DFT results

- Mo4SOSe3Te3 in Pm, No. 6: rev-vdW-DF2 average distance between S and its 3 nearest neighbours 2.476 angstrom, average distance between O and its 3 nearest neighbours 2.114 angstrom
- NbMo3Se8 in Pmm2, No. 25: r2SCAN+D3(BJ) a-axis length 3.345 angstrom, cell parameter along the b axis 12.86 angstrom, c 5.794 angstrom
- PdNiGe2 in Pmm2, No. 25: DFT-PBE lowest zone-centre optic mode frequency (negative when imaginary) 92.97 cm-1
- YTaO4 in P21/c, (010) surface, 7.4 Å film: DFT-PBEsol avg. NN distance r_NN 1.964 angstrom, extent of the slab's atomic coordinates along the surface normal 7.052 angstrom, minimum interatomic distance 1.857 angstrom
- (001) CoFe surface in P2/c, No. 13, 8.0 Å film: DFT-PBE calculated E_g 0.00 eV; vs experimental value: bulk CoFe (phase not stated): band gap 0 eV (metallic, no gap)
- (001) CsI surface in Fm-3m, No. 225, 15.3 Å film: HSE06@PBE calculated min. direct gap 4.868 eV; vs experimental value: bulk CsI (B2 (CsCl-type), Pm-3m): band gap 6.3 eV
- (11-20) ordered In0.5Ga0.5As surface in P3m1, No. 156, 10.5 Å film: DFT-PBEsol calculated min. direct gap 0.803 eV; vs experimental value: In0.5Ga0.5As (alloy, F-43m): band gap 0.72 eV (polycrystal, 300 K, direct, n = 5e16 to 2.5e18 cm-3, photoconductivity)
- (101) L10 NiPt surface, 8.7 Å film: CHGNet 0.3.0 (machine-learned potential) surface formation energy 1.24 J/m²
- double perovskite Cs2AgInBr6 in Fm-3m: DFT-r2SCAN a-axis length 11.06 angstrom; vs experimental value: a = 11 Å (cubic double perovskite, powder, XRD)
- TaPbS2 in P63/mmc, No. 194, neutral Pb monovacancy (V_Pb), 32-atom cell, from the pure elements: DFT-PBEsol (remark: doubtful) formation energy 0.85 eV
- Ba4Zr2SnPbO12 in I4/mmm, No. 139: HSE06@PBE calculated E_g 2.77 eV
- ordered CdS0.5Se0.5 in R-3m, No. 166, Cl substitutional on S (Cl_S), 1 in 7: PET-OMAD-S+D3(BJ) (machine-learned potential) substitution energy -0.51 eV